{"compound": "Fe3Zn", "space_group": "Pm-3m", "method": "WC", "total magnetic moment per atom [Bohr magnetons per atom]": 1.64}
{"compound": "AlZnGaO₄", "space_group": "R3m", "method": "DFT (PBEsol)", "average volume per atom [Å³/atom]": 10.3}
{"compound": "MoSeTe", "system": "freestanding sheet, +3% uniaxial strain along the shortest lattice vector", "method": "LAK", "remark": "doubtful", "electron affinity χ [eV]": 3.51}
{"compound": "ordered TlGaSe₀.₅Te₁.₅", "space_group": "Pmm2", "system": "pressurized to 4.5 GPa", "method": "PET-OMat-S (machine-learned potential)", "average volume per atom [Å³/atom]": 26.3}
{"compound": "triclinic Mo₂GdKO₈", "method": "PBE+U", "average volume per atom [Å³/atom]": 15.1, "lab value": "Mo2GdKO8 (Pbcn): volume 15.51 Å³/atom (293 K, diffraction)"}
{"compound": "MoMnP₂", "space_group": "P-3m1", "method": "DFT (PBEsol)", "electronic density of states near the Fermi level (within about 0.2 eV) [states/eV per atom]": 0.475, "average Fermi velocity [10⁵ m/s]": 3.940, "DOS spin polarization near EF [%]": -2.95, "maximum atom-resolved spin moment [Bohr magnetons]": 1.531}
{"compound": "PtHfSe₄", "space_group": "P2/m", "system": "+1% (100) biaxial strain", "method": "PBE+D3(BJ)", "strain-induced change in total energy [meV atom⁻¹]": 1.563, "mean in-plane normal stress in the tension-positive convention [GPa]": 1.141}
{"compound": "fluorite-type CuAl₂", "system": "-0.5% (111) biaxial strain", "method": "DFT (PBEsol)", "electronic density of states near the Fermi level (within about 0.2 eV) [states/eV per atom]": 0.278, "average Fermi velocity [10⁵ m/s]": 11.34, "strain-induced change in total energy [meV atom⁻¹]": 0.508, "mean in-plane normal stress in the tension-positive convention [GPa]": -0.993}
{"compound": "NaInO", "space_group": "P4/mmm", "method": "DFT (PBEsol)", "remark": "doubtful: it includes the strain energy of another functional's geometry", "E_f [eV per atom]": -0.95}
{"compound": "half-Heusler FeTaSb", "space_group": "F-43m", "method": "DFT-LDA", "softest optical mode frequency at q = 0 (negative if unstable) [cm^-1]": 187.9}
{"compound": "NaAg2", "space_group": "Fd-3m", "method": "vdW-DF-cx", "electronic density of states near the Fermi level (within about 0.2 eV) [states/eV per atom]": 0.273}
{"compound": "ordered Cd₀.₅Hg₀.₅S₀.₅Se₀.₅", "space_group": "P3m1", "method": "HSE06 hybrid DFT", "computed direct band gap [eV]": 0.718}
{"compound": "BiBa₃NaO₆", "space_group": "R-3c", "system": "uniaxially strained by +2% along [1-100]", "method": "DFT-LDA", "remark": "doubtful", "hole eff. mass (directional harmonic avg.) [m_0]": 1.898}
{"compound": "GeSi₂", "space_group": "Cm", "system": "uniaxially strained by -0.75% along [001]", "method": "Tersoff (force field)", "average volume per atom [Å³/atom]": 20.8}
{"compound": "Sn6SiC5", "space_group": "Cm", "system": "at 6 GPa", "method": "r2SCAN meta-GGA", "a-axis lattice constant [angstrom]": 13.55, "length of lattice vector b [angstrom]": 3.125, "unit-cell parameter c [angstrom]": 10.74, "calculated density [g cm⁻³]": 6.765, "⟨dNN⟩ [angstrom]": 1.995, "minimum distance from Sn to its nearest neighbors [angstrom]": 2.100}
{"compound": "FeAuOSe", "space_group": "Cmme", "method": "r2SCAN meta-GGA", "electronic density of states near the Fermi level (within about 0.4 eV) [states/eV per atom]": 0.548, "maximum atom-resolved spin moment [Bohr magnetons]": 3.523}
{"compound": "SrRuO3", "space_group": "I4/mcm", "method": "r2SCAN meta-GGA", "a-axis lattice constant [angstrom]": 5.523, "unit-cell parameter c [angstrom]": 7.992, "calculated density [g cm⁻³]": 6.449, "⟨dNN⟩ [angstrom]": 2.102, "minimum distance from Ru to its nearest neighbors [angstrom]": 1.983, "first-shell Ru bond distance (max.) [angstrom]": 1.998, "lab value": "SrRuO3 (orthorhombic, Pnma): density 6.484 g/cm³"}
{"compound": "Ga₅NiLu₃", "space_group": "P-62m", "method": "DFT (PBE)", "a-axis lattice constant [angstrom]": 6.789, "unit-cell parameter c [angstrom]": 4.175, "calculated density [g cm⁻³]": 9.289, "⟨dNN⟩ [angstrom]": 2.683, "minimum distance from Lu to its nearest neighbors [angstrom]": 2.770, "first-shell Lu bond distance (max.) [angstrom]": 3.562}
{"compound": "AgNi₂V₂O₈", "space_group": "P2₁/c", "method": "r2SCAN meta-GGA", "total magnetic moment per atom [Bohr magnetons per atom]": 0.38}
{"compound": "In2AlP2As", "space_group": "P3m1", "method": "MACE-MPA-0 (machine-learned potential)", "E_f [eV per atom]": -0.32}
{"compound": "In3Al2N4Sb", "space_group": "Cm", "method": "DFT-LDA", "remark": "doubtful: it includes the strain energy of another functional's geometry", "E_f [eV per atom]": -0.49}
{"compound": "ordered MgPbAs₁.₅P₀.₅", "space_group": "R3m", "method": "PET-MAD-S 1.6 (machine-learned potential)", "c44 [GPa]": 18.15}
{"compound": "HgNa₂I₄", "space_group": "I-4", "method": "PBE0@PBE", "computed electronic band gap [eV]": 3.95}
{"compound": "Na2ClBr", "space_group": "R-3m", "system": "+1% biaxial strain in the (10-10) plane", "method": "GLLB-SC", "computed direct band gap [eV]": 7.921}